Task: estimate the LDA (VWN) result for the rock-salt YS(001) surface (Fm-3m) (slab thickness = 11.1 Å) (remark: doubtful: it includes the strain energy of another functional's geometry).
Answer: surface energy per unit area 0.9 J/m2

Q: What does LDA give for the Ge<sub>Zr</sub><sup>0</sup> defect (next to 4 Ge, 4 S and 1 Se) in Zr<sub>2</sub>Ge<sub>2</sub>SeS (P4mm) (24 atoms/cell)?
A: The electronic DOS in a window of about ±0.4 eV centered on the Fermi energy is 0.165 states/eV per atom.

Q: What does PET-OMAD-S (machine-learned potential) give for the (11-20) surface of In2Al3As5 (R3m) (8.3 Å film)?
A: The surface energy per unit area is 0.6 J/m2.

Q: What does PBEsol give for the Ag<sub>4</sub>Te<sub>3</sub>(10-11) surface (R-3m) (slab thickness = 7.2 Å)?
A: The electronic DOS in a window of about ±0.2 eV centered on the Fermi energy is 0.461 states/eV per atom.

Q: What does PBE give for the (11-20) surface of VWCN (R3m) (6.0 Å film) (remark: doubtful: it includes the strain energy of another functional's geometry)?
A: The surface energy per unit area is 2.1 J/m2.

Task: estimate the r²SCAN result for the Pd<sub>3</sub>Ni(001) surface (C2/c) (slab thickness = 4.4 Å).
Answer: electronic DOS in a window of about ±0.2 eV centered on the Fermi energy 0.782 states/eV per atom, spin polarisation near the Fermi level -48.67 % and highest spin magnetic moment among all atomic sites 1.183 μ_B

Task: estimate the BLYP result for the B<sub>Ge</sub> defect (site 1 of 2) in SiGe<sub>3</sub>O<sub>8</sub> (Immm) (doped with 16.7% boron).
Answer: total magnetic moment per cell 0.915 μ_B and highest spin magnetic moment among all atomic sites 0.176 μ_B

Task: estimate the PET-MAD-S 1.6 (machine-learned potential) result for chalcopyrite AgInSe<sub>2</sub> (I-42d).
Answer: volume per atom 28 A^3/atom
When AgInSe2 (I-42d) is measured, the volume is 27.00 Å³/atom (diffraction).

Q: What does PBEsol give for the CdSbS<sub>2</sub>Br(010) surface (C2/m) (slab thickness = 7.8 Å)?
A: The VBM depth below vacuum is 6.1 eV.

Task: estimate the PBEsol result for the Ga<sub>Ge</sub> defect (next to 6 Ge, 2 Ti and 4 W) in WTiGe<sub>2</sub> (Pmm2) (doped with 6.25% gallium).
Answer: electronic DOS in a window of about ±0.4 eV centered on the Fermi energy 0.472 states/eV per atom

Q: What does LDA give for the vacancy-ordered double perovskite Cs<sub>2</sub>TeI<sub>6</sub>(111) surface (slab thickness = 6.7 Å) (remark: doubtful: it includes the strain energy of another functional's geometry)?
A: The surface energy per unit area is 0.1 J/m2.

Task: estimate the PBE result for In<sub>2</sub>GaAl<sub>2</sub>Sb<sub>5</sub> (Imm2).
Answer: volume per atom 33 A^3/atom

Q: What does PBEsol give for ZnGeHf<sub>2</sub>O<sub>6</sub> (R3)?
A: The harmonic average of the effective mass of holes over crystal directions is 1.910 m0 and the frequency of the highest optical mode at Γ in the computed cell is 765.9 1/cm.

Q: What does GW (G0W0 from PBE) give for SnGeSe2S2 (C2)?
A: The computed band-gap energy is 2.6 eV.

Q: What does rSCAN give for the V<sub>N</sub><sup>0</sup> defect (site 2 of 4) in alpha-Si<sub>3</sub>N<sub>4</sub> (28 atoms/cell)?
A: The computed widest band gap in the vicinity of the Fermi level is 2.515 eV and the computed energy gap between occupied and unoccupied states is 0.000 eV.
Measurements on undoped Si3N4 (P31c) find an optical gap of 5.6 eV (powder, diffuse reflectance edge).

Task: estimate the LDA result for the CoAgAl<sub>2</sub>(110) surface (P4/mmm) (slab thickness = 4.0 Å).
Answer: magnetization M 0.0 μ_B/atom

Task: estimate the WC result for WMo<sub>2</sub>Ni<sub>2</sub> (C2/m).
Answer: electronic DOS in a window of about ±0.2 eV centered on the Fermi energy 0.678 states/eV per atom

Q: What does PBEsol give for the V<sub>Cd</sub><sup>0</sup> defect (site 3 of 3) in CdZnO<sub>2</sub> (P3m1) (36 atoms/cell) (remark: doubtful: the moment doesn't fit the electron count, so bands are partly filled on this k-mesh)?
A: The computed energy gap between occupied and unoccupied states is 0.000 eV.

Task: estimate the r²SCAN result for the ScAuSi(11-20) surface (P-6m2) (slab thickness = 4.2 Å).
Answer: mean distance to the closest neighbouring atom 2.611 Å, geometric slab thickness excluding atomic radii 2.227 Å and shortest interatomic distance 2.536 Å

Q: What does LDA give for the MgWO<sub>4</sub>(110) surface (I4<sub>1</sub>/amd) (slab thickness = 4.8 Å)?
A: The computed min. direct gap is 3.408 eV.
As measured, bulk MgWO4 (wolframite, P2/c) has a band gap of 4.06 eV (direct, optical absorption).

Q: What does LDA give for the Ga<sub>3</sub>AlP<sub>3</sub>As(010) surface (Cm) (slab thickness = 5.9 Å) (remark: doubtful: it includes the strain energy of another functional's geometry)?
A: The surface energy per unit area is 1.0 J/m2.

Q: What does PET-MAD-S 1.6 (machine-learned potential) give for the V<sub>Bi</sub><sup>0</sup> defect in TlBiSeTe (R3m) (28-atom supercell, referenced to the pure elements)?
A: The ΔE<sub>f</sub> is 2.6 eV.

Q: What does PBE give for Tl<sub>3</sub>Cl<sub>2</sub>I (P-6m2)?
A: The incompressibility is 17 GPa.

Task: estimate the LDA result for the W<sub>Nb</sub> defect in KNbO<sub>3</sub> (Pm) ((001)-oriented, in-plane biaxial strain of +2.25%, 1 of 6 sites doped).
Answer: lattice constant b 4.036 Å, unit cell dimension c 4.036 Å, average distance from the dopant site to its 6 nearest neighbors 1.941 Å and volumetric strain based on volume per atom 0.011 %

Task: estimate the PBE result for a neutral In vacancy in Au2CuIn (P4/mmm) (under +1% of biaxial strain in the (001) plane, 32-atom cell).
Answer: average outward relaxation of the first-neighbor shell around the defect -0.102 Å and largest host-atom relaxation distance 0.194 Å

Task: estimate the PBEsol+D3(BJ) result for InGaAl2O6 (R3).
Answer: effective mass of electrons 0.31 m0

Q: What does PBEsol give for hexagonal Ta<sub>2</sub>N (P-31m)?
A: The formation enthalpy is -1.1 eV/atom.
When it is measured, the formation enthalpy is -270.7 kJ/mol (298.15 K, combustion bomb calorimetry).

Q: What does PET-OMat-S (machine-learned potential) give for CdMnTe<sub>2</sub> (P-3m1)?
A: The volume per atom is 27 A^3/atom.

Task: estimate the HSE06@PBE result for CdBiO<sub>2</sub>Cl (P2<sub>1</sub>/m).
Answer: computed band-gap energy 4.0 eV

Q: What does HSE06@PBE give for the (010) surface of InGaAlP3 (Imm2) (7.9 Å film)?
A: The computed min. direct gap is 2.354 eV.

Q: What does HSE06@PBE give for the F<sub>O</sub> defect (site 3 of 3) in a sheet of SbAsO<sub>4</sub> (sublattice concentration 1/16) (remark: doubtful)?
A: The electron affinity χ is 4.7 eV.

Q: What does MS2 give for the B1 MgS(001) surface (slab thickness = 12.9 Å) (remark: doubtful: it includes the strain energy of another functional's geometry)?
A: The surface energy per unit area is 0.5 J/m2.